Within SOGGA, orthorhombic Ti$_{3}$MoSi$_{4}$ (Pmmm) (-1.5% biaxial strain in the (001) plane) is found to have a volume of 13.8 Å³/atom.
triclinic Mg$_{2}$V$_{2}$O$_{7}$ (P-1) (-1.5% biaxial strain in the (001) plane) was studied in HSE06, where its longest distance from O to its first shell of neighbours equals 1.801 Å and its strain normal to the (001) plane equals 1.808 %.
Within r2SCAN, monoclinic Ca$_{3}$Ga$_{4}$Si$_{2}$ (C2/m) (+2% uniaxial strain along [100]) is found to have a volume of 22.2 Å³/atom.
Within HISS, tetragonal HfO$_{2}$ (P4$_{2}$/nmc) is found to have a calculated band gap of 7.15 eV. When HfO2 (phase not stated) is measured, the band gap is 5.65 eV (indirect).
Within EAM (force field), triclinic Fe$_{10}$CoPt (P-1) is found to have a shear modulus (Hill average) of 83.51 GPa, a Young's modulus (Hill average) of 219.1 GPa, a Poisson's ratio (Hill average) of 0.312, a longitudinal speed of sound in a polycrystal of 5.595 km/s, a transverse speed of sound in a polycrystal of 2.927 km/s and an elastic Debye temperature of 431.4 K.
Within r2SCAN, monoclinic CoPd$_{2}$ (C2/m) (spins ferromagnetic) is found to have a lattice constant a of 10.23 Å, a lattice constant b of 2.730 Å, a lattice constant c of 6.215 Å, a density of 10.86 g/cm³, a mean distance to the nearest neighbour of 2.523 Å and a β of the conventional cell of 106.6 °.
Within SevenNet-l3i5 (machine-learned potential), cubic MgO (Fm-3m) is found to have a shear modulus (Hill average) of 99.48 GPa, a Young's modulus (Hill average) of 239.4 GPa, an elastic constant C11 of 240.3 GPa, an elastic constant C12 of 81.47 GPa, an elastic constant C44 of 115.6 GPa and a Poisson's ratio (Hill average) of 0.203. Experiment gives it a shear modulus of 130 GPa (periclase, 298 K), a Young's modulus of 310 GPa (at room temperature, on a single crystal), a C11 of 293 GPa (single crystal), a C12 of 92 GPa (single crystal), a C44 of 156 GPa (300 K) and a Poisson's ratio of 0.175.
Ga7AlSe5S3 (P3m1) (+6.75% shear strain between [1-100] and [11-20]) was studied in PBEsol+D3, where its calculated band gap equals 1.07 eV.
Within LDA, orthorhombic MoAg$_{2}$ (Immm) (remark: doubtful) is found to have a largest spin moment on one atom of 0.598 μB.
A 2D sheet of ordered Sb$_{2}$S$_{0.5}$Se$_{0.5}$Te$_{2}$ (-1% uniaxial strain along a shortest lattice vector) was studied in PBEsol (remark: doubtful), where its electron affinity equals 4.06 eV.
Within HSE06, cesium thorium bromide (Cs2ThBr6) (Fm-3m, No. 225) (remark: doubtful) is found to have a hole mass (harmonic mean over directions) of 1.737 m_e.
orthorhombic Cs$_{2}$O (Pnnm) was studied in PBEsol, where its volume equals 31.7 Å³/atom. Experiment gives Cs2O (R-3m) a volume of 33.10 Å³/atom (diffraction).